1. trigonal Y3PdNiCuAl3 (space group P3, No. 143), neutral interstitial Ni, 27-atom simulation cell: HSE06 density of states N(E) averaged over approximately E_F ± 0.4 eV 0.496 states/eV per atom
2. α-TiCr2: TM density of states N(E) averaged over approximately E_F ± 0.4 eV 0.639 states/eV per atom
3. tetragonal Ag5F4Br (space group I4/m, No. 87), (100) surface, 3.9 Å thick: HSE06 valence band maximum below the vacuum level 6.16 eV
4. tetragonal Mg2Sc2Pd3Pt9 (space group I4/mmm, No. 139): LDA density of states N(E) averaged over approximately E_F ± 0.4 eV 0.801 states/eV per atom
5. trigonal Bi2Te (space group P-3m1, No. 164), Mn at the Bi position (site 2 of 3), 1 out of 24: SOGGA (remark: doubtful: it includes the strain energy of another functional's geometry) substitution energy E_sub 0.63 eV
6. monoclinic LiFeAl2O6 (space group C2/m, No. 12), (010) surface, 12.6 Å thick: r2SCAN (remark: not the ground state) γ_surf 1.56 J/m²
7. orthorhombic Bi2Sb2S3Se3 (space group Pmc21, No. 26): r²SCAN+D3(BJ) unit-cell parameter a 3.985 Å, unit-cell parameter b 11.35 Å, lattice constant c 11.67 Å, crystallographic density D_x 6.259 g/cm^3, mean nearest-neighbor separation 2.646 Å, average interlayer spacing 5.834 Å
8. orthorhombic Sc7Co2Se2 (space group Imm2, No. 44), (010) surface, 13.8 Å thick: LDA work function φ 3.95 eV
9. hexagonal Ti3C2As (space group P63/mmc, No. 194), B at the C position, 1 out of 16: r2SCAN density of states N(E) averaged over approximately E_F ± 0.4 eV 0.416 states/eV per atom
10. TaNi3, (0001) film, about 13 Å thick, with Co for the outermost Ni: HSE12 (remark: doubtful: the result may owe much to the strain of another method's geometry) work function φ 4.82 eV
11. RbCuMnTe2 (space group F222): HSEsol magnetic moment 1.00 μ_B/atom
12. monoclinic YAgSnTe3 (space group P21/m, No. 11), (001) surface, 9.4 Å thick: vdW-DF2 EA 4.37 eV
13. monoclinic Ba2SrCaSe3S (space group Pm, No. 6): HSE06 mean Se–neighbor distance (6 nearest neighbors) 3.173 Å, mean S–neighbor distance (6 nearest neighbors) 3.124 Å
14. monoclinic Sc3PTe (space group P21/m, No. 11), (010) surface, 3.9 Å thick: TM (remark: doubtful: it includes the strain energy of another functional's geometry) γ_surf 1.27 J/m²
15. monoclinic SrPt2In2 (space group P21/m, No. 11): SevenNet-l3i5 (machine-learned potential) bulk modulus B 72 GPa
16. rhombohedral Sc2BiTe (space group R-3m, No. 166), (11-20) surface, 6.2 Å thick: r2SCAN mean nearest-neighbor separation 2.891 Å, film thickness measured between the outermost atomic centers 4.673 Å, shortest nearest-neighbor distance 2.778 Å
17. tetragonal K2NaMnCl6 (space group I4/m, No. 87), Cs at the K position, 1 out of 6: PBEsol+DMFT largest local d moment surviving at long times in the paramagnet 4.056 μB, maximum short-time (τ = 0) d-shell moment 4.141 μB
18. cubic Rb2AgCrCl6 (space group Fm-3m, No. 225), neutral Rb antisite on the Ag site, 40-atom supercell, elemental reference states: r²SCAN+rVV10 E_f -2.15 eV
19. cubic TaRuCoZn (space group F-43m, No. 216), neutral Ta antisite on the Co site, 32-atom simulation cell: r2SCAN mean outward relaxation of the nearest neighbours around the defect 0.078 Å, maximum host-atom displacement Δr_max 0.081 Å
20. Ru2IrO6, (0001) slab, roughly 8 Å in thickness, a {111} face of the cubic parent, outermost oxygen substituted with selenium: r2SCAN work function φ 5.19 eV
21. trigonal BaGeOsO6 (space group P312, No. 149), neutral interstitial Ge, 27-atom simulation cell: PBE0 calculated widest band gap in the vicinity of the Fermi level 1.895 eV
22. tetragonal Zr2TaGe2 (space group P4/mbm, No. 127): PBEsol atomic volume 17.9 Å³ per atom
23. TiRhAs (space group F-43m): TPSS atomic volume 16.8 Å³ per atom; vs measured: TiRhAs (Pnma): volume 14.88 Å³/atom (diffraction)
24. Sc4C3 (space group I-43d): r2SCAN unit-cell parameter a 7.219 Å; vs measured: a = 7.208 Å (cubic, anti-Th3P4 type, metal-rich side, in equilibrium with Sc2C, diffraction)
25. Nb7Ru (space group I4/mmm), (100) surface, 6.9 Å film: r2SCAN work function φ 4.58 eV
26. cubic palladium phosphide sulfide (PdPS) (space group P213, No. 198), neutral Pd antisite on the S site, 24-atom simulation cell: PBEsol density of states N(E) averaged over approximately E_F ± 0.4 eV 0.451 states/eV per atom
27. rhombohedral Nb2AuC (space group R3m, No. 160), (11-20) surface, 4.7 Å thick: PET-OMat-S (machine-learned potential) γ_surf 2.06 J/m²
28. orthorhombic TaNb11 (space group Immm, No. 71), (001) surface, 4.9 Å thick: HSE06 calculated energy gap 0.00 eV
29. Sr3Mg2Au3Sn (space group Amm2), (010) surface, 20.2 Å film: r²SCAN+SOC calculated energy gap 0.00 eV
30. tetragonal tungsten(VI) oxide (WO3) (space group P-421m, No. 113), Ru at the W position, 1 out of 8: MS-PBEl total spin moment per cell 2 μB, largest local spin magnetic moment μ_spin 1.018 μB
31. triclinic MgCd5HgTe7 (space group P1, No. 1), neutral Mg antisite on the Cd site (site 2 of 5), 28-atom supercell, elemental reference states: PBEsol E_f -0.87 eV
32. tetragonal Zr5Cu2Al (space group I4/mmm, No. 139): r²SCAN+D3(BJ)-ATM+SOC density of states N(E) averaged over approximately E_F ± 0.2 eV 0.764 states/eV per atom